Simulation summary

tetragonal zinc beryllium sulfide (ZnBeS₂) (space group #122) by PBE -> G 47 GPa, modulus of elasticity in tension 118 GPa
hexagonal tantalum iron boride (TaFeB) (space group #189) by PBE -> G 169.7 GPa, modulus of elasticity in tension 422 GPa
tetragonal gadolinium yttrium sulfide (Gd₂YS₄) (space group #123) by r2SCAN -> G 48 GPa, modulus of elasticity in tension 121 GPa
CsF (space group F-43m) by r2SCAN -> G 2 GPa, modulus of elasticity in tension 4 GPa; vs experiment: CsF (NaCl structure, Fm-3m): shear modulus = 9.61 GPa (polycrystal, 298 K, Voigt-Reuss-Hill average of single-crystal constants, from single-crystal elastic constants), Young's modulus = 25.41 GPa (polycrystal, 298 K, Voigt-Reuss-Hill average of single-crystal constants, from single-crystal elastic constants)
hexagonal praseodymium beryllium boride (PrBeB) (space group #194) by PBE -> G 36 GPa, modulus of elasticity in tension 95 GPa
hexagonal europium cadmium silicide (EuCdSi) (space group #194) by r2SCAN -> G 34.5 GPa, modulus of elasticity in tension 83 GPa
monoclinic rubidium manganese chromium oxide (RbMn₃CrO₈) (space group #8) by r2SCAN+rVV10 -> G 65 GPa, modulus of elasticity in tension 172 GPa
hexagonal intermetallic Ce₂ReIr₃ (space group #194) by PBE -> G 62.3 GPa, modulus of elasticity in tension 169 GPa
orthorhombic lanthanum osmium boride (LaOs₂B₂) (space group #70) by r2SCAN -> G 66 GPa, modulus of elasticity in tension 179 GPa
orthorhombic gadolinium zirconium rhenium boride (GdZrReB₆) (space group #51) by r2SCAN -> G 218 GPa, modulus of elasticity in tension 500 GPa
Ta2VCoB4 (space group Amm2) by r2SCAN -> G 191.9 GPa, modulus of elasticity in tension 467 GPa
BaSe2 (space group C2/c) by r2SCAN+rVV10 -> G 13 GPa, modulus of elasticity in tension 35 GPa
YHg (space group Pm-3m) by r2SCAN -> G 31 GPa, modulus of elasticity in tension 81 GPa
orthorhombic barium yttrium copper sulfide (BaYCuS₃) (space group #63) by r2SCAN+rVV10 -> G 34 GPa, modulus of elasticity in tension 87 GPa
tetragonal VBO₄ (space group #141) by r2SCAN -> G 180 GPa, modulus of elasticity in tension 445 GPa
monoclinic Ba₅P₂Br₄ (space group #12) by r2SCAN -> G 11 GPa, modulus of elasticity in tension 27 GPa
tetragonal intermetallic LaPtAu (space group #129) by r2SCAN+rVV10 -> G 33.7 GPa, modulus of elasticity in tension 91.5 GPa
cubic intermetallic LiRh₂In (space group #225) by r2SCAN -> G 48 GPa, modulus of elasticity in tension 129 GPa
wurtzite zinc sulfide by r2SCAN -> G 35 GPa, modulus of elasticity in tension 92 GPa; vs experiment: shear modulus = 33.3 GPa (single crystal), Young's modulus = 87.3 GPa (single crystal)
cubic gadolinium manganese hydride (GdMn₂H₆) (space group #216) by r2SCAN -> G 50 GPa, modulus of elasticity in tension 127 GPa
Gd3MgAu4 (space group Im-3m) by r2SCAN+rVV10 -> G 29 GPa, modulus of elasticity in tension 79 GPa
hexagonal intermetallic CsBaBi (space group #189) by r2SCAN+rVV10 -> G 9 GPa, modulus of elasticity in tension 23 GPa
rhombohedral intermetallic SrPd₂Cd (space group #166) by r2SCAN -> G 30 GPa, modulus of elasticity in tension 81 GPa
monoclinic intermetallic Pd₇Ga₃ (space group #12) by PBE -> G 51 GPa, modulus of elasticity in tension 137 GPa